{"compound": "Nb6Mo5Pt", "space_group": "Immm", "method": "PET-OMat-S (machine-learned potential)", "bulk modulus B0 [GPa]": 213}
{"compound": "Sc4AsSe3", "space_group": "Cmmm", "system": "+1.5% strain applied along the [010] axis", "method": "DFT-PBEsol", "average DOS within approximately ±0.2 eV of the Fermi level [states/eV per atom]": 0.472, "E_strain [meV atom⁻¹]": 2.415, "uniaxial stress σ (positive in tension) [GPa]": 2.799}
{"compound": "PbSnO3", "space_group": "P4mm", "method": "optB86b-vdW", "calculated minimum direct band gap [eV]": 2.035, "expt.": "PbSnO3 (Fd-3m): band gap = 2.8 eV (powder, UV-vis diffuse reflectance)"}
{"compound": "MnNi6Ga", "space_group": "P4/mmm", "system": "-2.4% strain applied along the [001] axis", "method": "DFT-PBEsol", "mean atomic volume [Å3/atom]": 10.8}